Calculated properties

1. AlB2-type TaB2 (space group P6/mmm, No. 191): revPBE resistivity–mean free path product in the basal plane 5.857 10⁻¹⁶ Ω m², ρλ along the c-axis 5.582 10⁻¹⁶ Ω m²
2. rhombohedral KNbO3 (space group R3m), -2.25% biaxial strain in the (0001) plane: LAK volume 13.0 Å³/atom; vs lab value: unstrained KNbO3 (P4mm): volume = 12.98 Å³/atom (diffraction)
3. LiBSiO4 (space group I-4, No. 82), -0.8% biaxial strain in the (001) plane: PET-OMAD-S (machine-learned potential) ΔE vs. the undeformed cell 0.529 meV atom⁻¹, mean in-plane stress σ∥ (positive = tensile) -1.132 GPa
4. GeSiC2 (space group R3m): PBE hole conductivity effective mass (directional harmonic mean) 0.384 m₀
5. hcp Sc (space group P6_3/mmc, No. 194), at 3 GPa: PBEsol volume change -4.674 %
6. Cu: GFN1-xTB (tight binding) volume 14.0 Å³/atom; vs lab value: volume = 11.79 Å³/atom (293 K, diffraction)
7. SnSi3C4 (space group P-43m, No. 215): PBEsol compression modulus 196 GPa
8. Al3N2P (space group Imm2): PET-OMAD-S (machine-learned potential) formation energy from the elements -1.00 eV/atom
9. 3C-SiC (space group F-43m), -2.4% uniaxial strain along [110]: PBE volume 10.3 Å³/atom; vs lab value: unstrained SiC (F-43m): volume = 10.35 Å³/atom (diffraction)
10. WSiC2 (space group P6_3mc, No. 186): r2SCAN formation energy from the elements 0.24 eV/atom
11. TaTiAl2 (space group P4/mmm, No. 123), 1 + 1 superlattice: r2SCAN near-Fermi-level density of states (DOS, window half-width ≈ 0.4 eV) 0.606 states/eV per atom, isotropic shear modulus μ (Hill approximation) 78.88 GPa, Hill-averaged Young's modulus 199.9 GPa, elastic constant C11 297.7 GPa, elastic constant C12 50.79 GPa, elastic constant C13 93.28 GPa
12. LaAgSb2 (space group P4/nmm, No. 129): LDA volume 24.8 Å³/atom
13. AlAs, +2.25% uniaxial strain along [111]: HSE06 computed Eg^dir 2.643 eV; vs lab value: unstrained AlAs (F-43m): smallest direct gap = 3.13 eV (Γ point)
14. Ti3CN (space group R3m, No. 160): PBEsol magnetic moment per atom 0.05 μ_B/atom
15. LiNbO3-type LiTaO3: PET-OMAD-S (machine-learned potential) compression modulus 128 GPa; vs lab value: bulk modulus = 125.9 GPa (single crystal, 298 K, constant E, Reuss value from measured single-crystal elastic constants)
16. Sr (space group Fm-3m): PBEsol maximum zone-centre vibrational frequency of the computational cell 108.3 cm^-1, VRH Poisson's ratio 0.276; vs lab value: Poisson's ratio = 0.28 (fcc, polycrystal)
17. CaCd2P2 (space group P-3m1, No. 164), -1.2% biaxial strain in the (0001) plane: LDA volume 20.6 Å³/atom; vs lab value: unstrained CaCd2P2 (P-3m1): volume = 22.28 Å³/atom (diffraction)
18. B2 IrAl (space group Pm-3m): PET-OMat-S (machine-learned potential) (remark: without LO-TO splitting) highest optical phonon frequency at Γ 279 cm^-1
19. hexagonal VB2, +0.75% uniaxial strain along [11-20]: PBEsol a 2.984 angstrom, length of lattice vector c 2.983 angstrom, crystallographic density Dx 5.216 g/cm³, mean nearest-neighbour (NN) spacing 1.906 angstrom, shortest center-to-vertex distance in the V coordination polyhedron 2.275 angstrom, maximum first-shell V–neighbour separation r_max 2.285 angstrom; vs lab value: unstrained VB2 (AlB2 type, P6/mmm): a = 3.001, c = 3.061 Å, density = 5.1 g/cm³ (X-ray density)
20. cubic ReO3: PBEsol a 3.747 angstrom, crystallographic density Dx 7.392 g/cm³, mean nearest-neighbour (NN) spacing 1.874 angstrom, shortest center-to-vertex distance in the Re coordination polyhedron 1.874 angstrom, maximum first-shell Re–neighbour separation r_max 1.874 angstrom; vs lab value: a = 3.75 Å (cubic), density = 7.4 g/cm³
21. Li3Sb (space group Fm-3m, No. 225), +0.5% uniaxial strain along [111]: revTPSS volume 17.1 Å³/atom; vs lab value: unstrained Li3Sb (Fm-3m): volume = 17.75 Å³/atom (diffraction)
22. GaB3P4 (space group P-43m): PBEsol computed Eg 0.28 eV
23. NiSb (space group P6_3/mmc, No. 194), on the lattice of NiAs: r2SCAN+rVV10 (remark: doubtful) mean Fermi velocity ⟨vF⟩ 9.523 10⁵ m/s
24. antifluorite Rb2Se: r2SCAN volume 43.5 Å³/atom; vs lab value: volume = 42.97 Å³/atom (diffraction)